Calculations on a neutral tantalum-on-niobium antisite in tetragonal ordered Ta0.5Nb0.5Mo3 (P4/mmm, tetragonal) (periodic cell with 32 atoms) with PBEsol yield a density of electronic states g(E) within roughly 0.4 eV on either side of the Fermi level of 0.518 states/eV per atom.

Calculations on a neutral H interstitial in La2ZnGa2 (C2/m) (30-atom cell) with PBEsol yield a density of electronic states g(E) within roughly 0.4 eV on either side of the Fermi level of 0.657 states/eV per atom.

With r²SCAN, we obtain for a nickel-on-titanium substitution (15-fold site) in hexagonal pentatitanium trisilicide (site fraction 1/20) a density of electronic states g(E) within roughly 0.4 eV on either side of the Fermi level of 0.683 states/eV per atom.

As measured, UPTe (I4/mmm) has an ordered moment of 1.44 μB (for U, at liquid helium temperature, by neutron diffraction). Calculations on UPTe (I4/mmm) with LDA yield a density of electronic states g(E) within roughly 0.4 eV on either side of the Fermi level of 2.092 states/eV per atom, a DOS spin polarization near EF of 57.30 % and a highest spin moment of any atom of 1.233 Bohr magnetons.

With GFN1-xTB (tight binding), we obtain for a zinc-on-niobium substitution in 2H-niobium disulfide (site fraction 1/8) (remark: doubtful: it relaxed to a cell whose proportions differ from the given one's by over 8%) a density of electronic states g(E) within roughly 0.4 eV on either side of the Fermi level of 0.927 states/eV per atom.

With r²SCAN, we obtain for Au substituting for Pd (next to 3 Al and 8 Mg) in Mg4Pd2GaAl (P-6m2) (1 in 8) (remark: doubtful) a density of electronic states g(E) within roughly 0.4 eV on either side of the Fermi level of 0.237 states/eV per atom.

With GAM, we obtain for a molybdenum-on-aluminum substitution (next to 8 Al and 3 Mn) in rhombohedral Mn5Al8 (site fraction 1/16) a density of electronic states g(E) within roughly 0.4 eV on either side of the Fermi level of 0.558 states/eV per atom, a DOS spin polarization near EF of -28.40 %, a total spin magnetic moment of the cell of 31.12 Bohr magnetons and a highest spin moment of any atom of 3.329 Bohr magnetons.

With HSE06, we obtain for a platinum-on-copper substitution (site 3 of 4) in monoclinic ordered Mg0.75Zn0.25Cu2 (Cm, monoclinic) (site fraction 1/24) a density of electronic states g(E) within roughly 0.4 eV on either side of the Fermi level of 0.280 states/eV per atom.

Calculations on a platinum-on-copper substitution in tetragonal Nb4CuSi (niobium copper silicide) (P4/mcc, tetragonal) (site fraction 1/4) with rMS-RPBEl yield a density of electronic states g(E) within roughly 0.4 eV on either side of the Fermi level of 0.851 states/eV per atom.

Calculations on a sodium-on-copper substitution (site 2 of 2) in tetragonal Cu3SbSe4 (I-42m, tetragonal) (site fraction 1/12) with MS-PBEl yield a density of electronic states g(E) within roughly 0.4 eV on either side of the Fermi level of 0.328 states/eV per atom.

With r²SCAN, we obtain for a niobium-on-titanium substitution in cubic Ti-Rh-Cu compound TiRhCu4 (F-43m, cubic) (site fraction 1/4) a density of electronic states g(E) within roughly 0.4 eV on either side of the Fermi level of 0.559 states/eV per atom.

With HSE06, we obtain for a neutral vacant antimony site in cubic Li2PdSb (lithium palladium antimonide) (F-43m, cubic) (periodic cell with 32 atoms) a density of electronic states g(E) within roughly 0.4 eV on either side of the Fermi level of 0.280 states/eV per atom.

Calculations on trigonal Pt-Ni-Cu-Al compound PtNiCu2Al6 (P3m1, trigonal) with r²SCAN (remark: doubtful) yield a density of electronic states g(E) within roughly 0.4 eV on either side of the Fermi level of 0.184 states/eV per atom.

Calculations on a magnesium-on-calcium substitution in rhombohedral Ca-Pt-Al compound Ca2PtAl3 (R-3m, rhombohedral) (Mg doping level: 6.25%) with rev-vdW-DF2 yield a density of electronic states g(E) within roughly 0.4 eV on either side of the Fermi level of 0.462 states/eV per atom.

With vdW-DF3-opt1, we obtain for Nb4ZnC2P (Amm2) a density of electronic states g(E) within roughly 0.4 eV on either side of the Fermi level of 0.341 states/eV per atom.

With HSE03, we obtain for a neutral vacant zirconium site (site 2 of 2) in rhombohedral ZrMoN2 (zirconium molybdenum nitride) (R-3, rhombohedral) (periodic cell with 48 atoms) a density of electronic states g(E) within roughly 0.4 eV on either side of the Fermi level of 0.289 states/eV per atom.

With rVV10, we obtain for a niobium-on-molybdenum substitution (site 2 of 2) in orthorhombic TaMo2ReSe8 (tantalum molybdenum rhenium selenide) (Pmm2, orthorhombic) (site fraction 1/4) a density of electronic states g(E) within roughly 0.4 eV on either side of the Fermi level of 0.387 states/eV per atom, a total spin magnetic moment of the cell of 0.000 Bohr magnetons and a highest spin moment of any atom of 0.000 Bohr magnetons.

With LDA+U, we obtain for Sb substituting for Cu (site 2 of 3) in Cu3ZnF8 (Cm) (1 in 9) a density of electronic states g(E) within roughly 0.4 eV on either side of the Fermi level of 0.151 states/eV per atom, a DOS spin polarization near EF of -100 %, a total spin magnetic moment of the cell of 6.998 Bohr magnetons and a highest spin moment of any atom of 0.730 Bohr magnetons.

Calculations on a cadmium-on-copper substitution (4-fold site) in tetragonal Cu5ZnO8 (copper zinc oxide) (I-4m2, tetragonal) (site fraction 1/10) with optB86b-vdW yield a density of electronic states g(E) within roughly 0.4 eV on either side of the Fermi level of 0.671 states/eV per atom, a DOS spin polarization near EF of 17.85 %, a total spin magnetic moment of the cell of 11.75 Bohr magnetons and a highest spin moment of any atom of 0.661 Bohr magnetons.

With r²SCAN+D3(BJ)-ATM, we obtain for a carbon-on-boron substitution in rhombohedral BaScB2O6 (R-3, rhombohedral) (site fraction 1/8) a density of electronic states g(E) within roughly 0.4 eV on either side of the Fermi level of 0.375 states/eV per atom.

With GAM, we obtain for a nickel-on-palladium substitution (4-fold site) in orthorhombic La-Pd-Ir-Sn compound La2Pd3IrSn4 (C222, orthorhombic) (site fraction 1/9) a density of electronic states g(E) within roughly 0.4 eV on either side of the Fermi level of 0.719 states/eV per atom.

With HSE06, we obtain for a neutral Sn-on-In antisite (site 3 of 4) in In9Sn2Bi (P4/mmm) (24-atom cell) a density of electronic states g(E) within roughly 0.4 eV on either side of the Fermi level of 0.453 states/eV per atom.

Calculations on Co substituting for Ga in D019 Mn3Ga (P63/mmc) (1 in 6) with LDA (remark: not the ground state) yield a density of electronic states g(E) within roughly 0.4 eV on either side of the Fermi level of 1.380 states/eV per atom, a DOS spin polarization near EF of -5.80 %, a total spin magnetic moment of the cell of 57.09 Bohr magnetons and a highest spin moment of any atom of 3.181 Bohr magnetons.

With HSE06, we obtain for tetragonal Ba-Au-In-Bi compound BaAu2InBi (I-4m2, tetragonal) a density of electronic states g(E) within roughly 0.4 eV on either side of the Fermi level of 0.406 states/eV per atom.